Calculated properties

Compound  Symmetry  System  Theory  Remark  Result  experiment
Sn3Ge5C2  Imm2  Sb substituting for Ge (next to 2 Ge and 2 Sn), 1 in 25  r2SCAN  -  density of electronic states g(E) within roughly 0.4 eV on either side of the Fermi level 0.179 states/eV per atom  -
intermetallic PtNi2Cu4  #160  iron substitutional on nickel (FeNi) (site 1 of 2), doped with 25% iron  PBEsol  -  density of electronic states g(E) within roughly 0.4 eV on either side of the Fermi level 0.760 states/eV per atom; spin polarization P close to the Fermi level -8.37 %; net magnetic moment of the simulation cell (spin only) 2.545 μ_B; largest local magnetic moment (spin contribution) 2.580 μ_B  -
NiZn2O4 (nickel zinc oxide)  #74  neutral zinc-site vacancy (VZn) (6-fold site), 28-atom simulation cell  LDA  -  density of electronic states g(E) within roughly 0.4 eV on either side of the Fermi level 0.512 states/eV per atom  -
SrNiZnGe2  F222  -  r2SCAN  -  density of electronic states g(E) within roughly 0.4 eV on either side of the Fermi level 0.439 states/eV per atom; Hill shear modulus 44.13 GPa; E_VRH 111.6 GPa; Poisson's ratio (Hill) 0.265; aggregate compressional wave velocity VP 4.645 km s⁻¹; shear sound speed (polycrystalline) 2.627 km s⁻¹  -
intermetallic Ba5In2Sn  #69  zinc substitutional on tin (ZnSn), substituted fraction x = 1/4  r2SCAN+SOC  -  density of electronic states g(E) within roughly 0.4 eV on either side of the Fermi level 0.995 states/eV per atom  -
intermetallic SrAg4Zn  #187  -  rev-vdW-DF2  -  density of electronic states g(E) within roughly 0.4 eV on either side of the Fermi level 0.380 states/eV per atom  -
Ba2Pt3ZnSi4 (barium platinum zinc silicide)  #115  neutral silicon self-interstitial (Si_i), 30-atom simulation cell  GAM  -  density of electronic states g(E) within roughly 0.4 eV on either side of the Fermi level 0.407 states/eV per atom  -
SrIr2B2 (strontium iridium boride)  #70  neutral boron-site vacancy (VB), 30-atom simulation cell  HSE06  -  density of electronic states g(E) within roughly 0.4 eV on either side of the Fermi level 0.179 states/eV per atom  -
Pt5S2Se3Te5  #156  -  HSE06+D3(BJ)  -  density of electronic states g(E) within roughly 0.4 eV on either side of the Fermi level 0.236 states/eV per atom  -
intermetallic FePd7  #225  neutral iron-on-palladium antisite defect (FePd) (next to 12 Pd), 32-atom simulation cell  HSE12s  -  density of electronic states g(E) within roughly 0.4 eV on either side of the Fermi level 0.392 states/eV per atom; spin polarization P close to the Fermi level -47.99 %; net magnetic moment of the simulation cell (spin only) 27.47 μ_B; largest local magnetic moment (spin contribution) 4.001 μ_B  -
intermetallic Nb2WMo8  #12  -  PBEsol  -  density of electronic states g(E) within roughly 0.4 eV on either side of the Fermi level 0.537 states/eV per atom  -
TiNbWN3 (titanium niobium tungsten nitride)  #156  neutral nitrogen-site vacancy (VN) (next to 3 Nb and 3 W), 24-atom simulation cell  LDA  -  density of electronic states g(E) within roughly 0.4 eV on either side of the Fermi level 0.498 states/eV per atom  -
ZrNi3Ge2 (zirconium nickel germanide)  #194  -  PBEsol  -  density of electronic states g(E) within roughly 0.4 eV on either side of the Fermi level 0.637 states/eV per atom; Hill shear modulus 51.27 GPa; E_VRH 140.2 GPa; elastic stiffness coefficient c11 268.4 GPa; elastic stiffness coefficient c12 198.8 GPa; elastic stiffness coefficient c13 109.4 GPa  -
NbFeB4 (niobium iron boride)  #191  neutral oxygen interstitial defect (O_i), 24-atom simulation cell  MS0  -  density of electronic states g(E) within roughly 0.4 eV on either side of the Fermi level 0.302 states/eV per atom  -
W3SnS7Se  P3m1  Bi substituting for S (site 7 of 7), 1 in 21  GFN1-xTB (tight binding)  doubtful: it relaxed to a cell whose proportions differ from the given one's by over 8%  density of electronic states g(E) within roughly 0.4 eV on either side of the Fermi level 0.171 states/eV per atom  -
intermetallic TaPd2  #71  chromium substitutional on palladium (CrPd), substituted fraction x = 1/18  r2SCAN  doubtful  density of electronic states g(E) within roughly 0.4 eV on either side of the Fermi level 0.579 states/eV per atom; net magnetic moment of the simulation cell (spin only) 4.117 μ_B; largest local magnetic moment (spin contribution) 3.538 μ_B  -
Au2CuSnTe4 (gold copper tin telluride)  #121  neutral hydrogen interstitial defect (H_i), 32-atom simulation cell  PBEsol  -  density of electronic states g(E) within roughly 0.4 eV on either side of the Fermi level 0.344 states/eV per atom  -
intermetallic Ag3Cu2Al3  #156  neutral aluminum-on-copper antisite defect (AlCu) (next to 3 Ag and 9 Cu), 32-atom simulation cell  WC  -  density of electronic states g(E) within roughly 0.4 eV on either side of the Fermi level 0.307 states/eV per atom  -
SrW4O12  Im-3m  neutral H interstitial, 34-atom cell  HSE06  doubtful: the cell's symmetry or starting geometry may have kept it from a lower structure  density of electronic states g(E) within roughly 0.4 eV on either side of the Fermi level 0.191 states/eV per atom  -
B20 PtAl  #198  molybdenum substitutional on aluminum (MoAl), substituted fraction x = 1/16  r2SCAN  -  density of electronic states g(E) within roughly 0.4 eV on either side of the Fermi level 0.249 states/eV per atom; spin polarization P close to the Fermi level 30.70 %; largest local magnetic moment (spin contribution) 1.236 μ_B  -
Hf2NbS3Te3  P3m1  Bi substituting for Te (site 2 of 3), 1 in 12  LDA  -  density of electronic states g(E) within roughly 0.4 eV on either side of the Fermi level 0.462 states/eV per atom  -
BaAuP (barium gold phosphide)  #194  tin substitutional on phosphorus (SnP), doped with 25% tin  WC  -  density of electronic states g(E) within roughly 0.4 eV on either side of the Fermi level 0.273 states/eV per atom  -
CaF2-type CoSi2  -  titanium substitutional on silicon (TiSi), substituted fraction x = 1/16  rev-vdW-DF2  -  density of electronic states g(E) within roughly 0.4 eV on either side of the Fermi level 0.409 states/eV per atom  -
RbCo2Se2 (rubidium cobalt selenide)  #139  -  AM05  -  density of electronic states g(E) within roughly 0.4 eV on either side of the Fermi level 0.873 states/eV per atom; spin polarization P close to the Fermi level 22.35 %; largest local magnetic moment (spin contribution) 0.767 μ_B  ordered moment 0.59 μB (single crystal, for Co, SQUID-VSM magnetisation)